Calculated properties

Within r²SCAN+rVV10, InAlSn$_3$N$_4$ (No. 156) is found to have a net magnetization of 0.0 Bohr magnetons per atom.

Sr$_2$CoRuO$_6$ (No. 12) was studied in r²SCAN+U, where its highest magnetic moment on any atom equals 2.92 μ_B and its magnetisation μ$_{0M}$ equals 0.00 T.

Y2CuO4 (Cmce) was studied in r²SCAN+U, where its net magnetisation per magnetic atom with non-collinear spins allowed equals 0.00 μ_B.

In$_4$As$_2$S$_3$ (No. 1) was studied in r²SCAN+rVV10, where its ΔH$_f$ equals -0.5 eV atom⁻¹.

Within r²SCAN+U, Cu$_2$SnO$_4$ (No. 141) is found to have a net magnetization of 0.0 Bohr magnetons per atom.

NbP2 (C2/m) was studied in r2SCAN meta-GGA, where its mass per unit volume equals 5.33 g cm⁻³, its energy relative to the most stable decomposition products equals -26 meV per atom, its E$_{coh}$ equals 5.17 eV atom⁻¹ and its total density of states (TDOS) at E$_F$ equals 0.04 per eV per atom. Experiment gives NbP2 (C2/m) a density of 5.392 g/cm³ (X-ray).

Within r2SCAN meta-GGA, gamma-GeSi$_2$N$_4$ is found to have a volume per atom of 9 A^3/atom.

Within GW (G₀W₀@r²SCAN), Li$_3$GaP$_2$ (No. 64) (start: r²SCAN) is found to have a computed electronic band gap of 2.4 eV. When it is measured, the band gap is 2.18 eV (powder, UV-Vis reflectance).

Within r2SCAN meta-GGA, LiNi$_8$Si$_2$ (No. 71) is found to have a rigidity modulus of 72 GPa and a Young's modulus of 192 GPa.

Within r²SCAN+rVV10, CsKAg$_4$Te$_2$Se (No. 12) is found to have a mass per unit volume of 5.96 g cm⁻³, an energy relative to the most stable decomposition products of 31 meV per atom and an E$_{coh}$ of 3.01 eV atom⁻¹.

In$_2$HfGeTe$_6$ (No. 189) was studied in r²SCAN+rVV10, where its computed electronic band gap equals 0.0 eV.

Within r2SCAN meta-GGA, Ba$_4$Be$_4$Si$_{19}$ (No. 161) is found to have a ΔH$_f$ of -0.2 eV atom⁻¹.

La$_2$Co$_2$Ru (No. 12) was studied in r2SCAN meta-GGA, where its net magnetization equals 0.0 Bohr magnetons per atom.

Ag$_3$Cu$_4$O$_8$ (No. 12) (double counting: following, bands: r2scan, kelvin: 600) was studied in r²SCAN+DMFT at 600 K, where its spectral weight on magnetic ions normalised to the total at the poorer edge of the DMFT energy gap, assigned 0 if there is no gap or a broad band sets it equals 0.00 %.

Cu$_8$Bi (No. 143) was studied in r2SCAN meta-GGA, where its volume per atom equals 14 A^3/atom.

ThSe$_2$ (No. 189) was studied in r2SCAN meta-GGA, where its net magnetization equals 0.0 Bohr magnetons per atom.

La2HfO4 (Cmce) was studied in r2SCAN meta-GGA, where its ΔH$_f$ equals -3.4 eV atom⁻¹.

YPtBi (F-43m) was studied in r²SCAN+rVV10, where its computed electronic band gap equals 0.0 eV.

Li$_3$CaCuTe$_3$ (No. 160) was studied in a learned potential, harmonic, on a structure that the potential relaxed and DFT didn't, where its frequency of the softest zone-centre optic mode with a machine-learning interatomic potential (negative when imaginary) equals 42 cm^-1, its ω$_{max}$(Γ) (MLIP, no LO-TO splitting) equals 365 cm^-1, its phonon ω$_{min}$ over cell-doubling q (ML potential, < 0 if imaginary) equals 29 cm^-1, its wavenumber of the largest imaginary mode from a machine-learned force field (written as negative, 0 if absent) equals 0 cm^-1, its maximum phonon frequency (machine-learning potential) equals 369 cm^-1 and its ⟨ω$_{ph}$⟩ (ML potential) equals 180 cm^-1.

CoFeF$_6$ (No. 175) was studied in r²SCAN+U, by a search for non-collinear orders, where its net magnetisation with non-collinear spins allowed equals 0.00 μB per formula unit.

SrI2 (P42/mnm) was studied in HSE06 hybrid DFT, where its computed E$_g$^dir equals 4.82 eV.

Within r²SCAN+U, Fe9F31 (P-3m1) is found to have a volume per atom of 13 A^3/atom.

SrCuCrF$_6$ (No. 2) was studied in r²SCAN+U (remark: the magnetic order is undecided), where its highest magnetic moment on any atom equals 2.39 μ_B, its magnetisation μ$_{0M}$ equals 0.26 T and its energy advantage of parallel spin alignment over the best alternative arrangement equals 0.0 meV per magnetic atom.

Within r²SCAN+rVV10, Sn$_3$As$_4$ (No. 121) (no spin) is found to have a computed electronic band gap of 0.3 eV.

Within r2SCAN meta-GGA, Sc2MoGa (Fm-3m) is found to have a net magnetization of 0.0 Bohr magnetons per atom.

The (210) surface of CoZn (No. 62) was studied in DFT (PBEsol), where its vacuum work function equals 4.7 eV.

Within HSE06 hybrid DFT, Al4Ge3SiSe4 (Pm) is found to have a computed electronic band gap of 1.5 eV.

Within r²SCAN+rVV10, ReBrCl$_3$ (No. 61) is found to have a mass per unit volume of 4.83 g cm⁻³, an energy relative to the most stable decomposition products of 15 meV per atom and an E$_{coh}$ of 3.44 eV atom⁻¹.

Within r²SCAN+U, CoGa2O5 (C2/m) is found to have a volume per atom of 10 A^3/atom.

Fe3B5 (P21/m) was studied in r2SCAN meta-GGA (remark: the magnetic order is undecided), where its net magnetization equals 0.5 Bohr magnetons per atom.

Within r²SCAN+rVV10, Na$_2$SeI$_6$ (No. 70) is found to have a ΔH$_f$ of -0.6 eV atom⁻¹.

Within r²SCAN+rVV10, Tm$_5$OsTe$_4$ (No. 139) (remark: 4f moments left out; the magnetic order is undecided) is found to have a highest magnetic moment on any atom of 0.14 μ_B, a magnetisation μ$_{0M}$ of 0.01 T, an absolute spin polarisation at the Fermi level of 1 % and an energy advantage of parallel spin alignment over the best alternative arrangement of 0.2 meV per magnetic atom.